DFT results

[PBE] tetragonal Cs2PbGeBr6 (P4/mmm): formation energy = -1.36 eV/atom
[r²SCAN] tetragonal Pb2FeHgO4 (P4/mmm) (remark: doubtful: it includes the strain energy of another functional's geometry): formation energy = -1.05 eV/atom
[LDA+SOC] trigonal ordered AlAs0.5P0.5 (P3m1): formation energy = -0.53 eV/atom
[PBEsol] orthorhombic Na2NiO2 (Immm): formation energy = -1.25 eV/atom
[LDA] monoclinic ordered Ba0.5Ca0.5HfO3 (Pm): formation energy = -3.73 eV/atom
[revPBE] monoclinic ordered Sn0.5Si0.5O2 (C2) (remark: doubtful: it includes the strain energy of another functional's geometry): formation energy = -1.94 eV/atom
[LDA] trigonal Ag2BiAsSnS6 (P312): formation energy = -0.26 eV/atom
[PET-OMAD-S (machine-learned potential)] Ca3Hg2 (P4/mbm): formation energy = -0.52 eV/atom [experiment: formation enthalpy = -239 kJ/mol, or -0.496 eV/atom (298 K, Knudsen effusion mass spectrometry)]
[r²SCAN] rhombohedral NiAgCu2 (R3m) (remark: doubtful: it includes the strain energy of another functional's geometry): formation energy = 0.17 eV/atom
[LAK] monoclinic ordered TiSi0.625Ge0.375 (Pm) (remark: doubtful: it includes the strain energy of another functional's geometry): formation energy = -0.48 eV/atom
[r²SCAN] NiRu (P4/mmm): formation energy = 0.18 eV/atom
[MS2] tetragonal ZrNb2N3 (I4/mmm) (remark: doubtful: it includes the strain energy of another functional's geometry): formation energy = -1.34 eV/atom
[PBEsol] Ba2Zr2Pt3O8 (I4/mmm): formation energy = -1.51 eV/atom
[LDA] orthorhombic Co2FeAl (Cmmm), Cmmm atomic arrangement with 67% mixed pairs (remark: doubtful: it includes the strain energy of another functional's geometry): formation energy = -0.33 eV/atom [experiment: Co2FeAl (alloy, Pm-3m): formation enthalpy = -90 kJ/mol (298 K, high-temperature direct synthesis calorimetry)]
[revPBE] monoclinic V3Mn3Si2 (Pm) (remark: doubtful: it includes the strain energy of another functional's geometry): formation energy = -0.35 eV/atom
[LDA] Ge2InSbS5 (R3m) (remark: doubtful: it includes the strain energy of another functional's geometry): formation energy = -0.38 eV/atom
[PBEsol] trigonal lanthanum titanium trioxide (LaTiO3) (P3m1): formation energy = -2.98 eV/atom
[MACE-MPA-0 (machine-learned potential)] SiGe7 (P3m1): formation energy = 0.01 eV/atom
[PW91] rhombohedral InGaO3 (R3), R3 atomic arrangement with 88% mixed pairs (remark: doubtful: it includes the strain energy of another functional's geometry): formation energy = -1.75 eV/atom
[SevenNet-0 (machine-learned potential)] orthorhombic ordered AgAuTe0.5Se0.5 (Amm2): formation energy = -0.02 eV/atom
[revTPSS] TiCo (R-3m) (remark: doubtful: it includes the strain energy of another functional's geometry): formation energy = -0.04 eV/atom [experiment: TiCo (Pm-3m): formation enthalpy = -82.6 kJ/mol, or -0.428 eV/atom (298 K, direct synthesis calorimetry)]
[PET-OMat-S (machine-learned potential)] orthorhombic TiNbSi2 (Pmm2): formation energy = -0.44 eV/atom
[PET-OMat-S (machine-learned potential)] orthorhombic CuCo2Ni (Pmm2): formation energy = 0.10 eV/atom
[BLYP] tetragonal Ti2CoCu (P4/mmm) (remark: doubtful: it includes the strain energy of another functional's geometry): formation energy = -0.19 eV/atom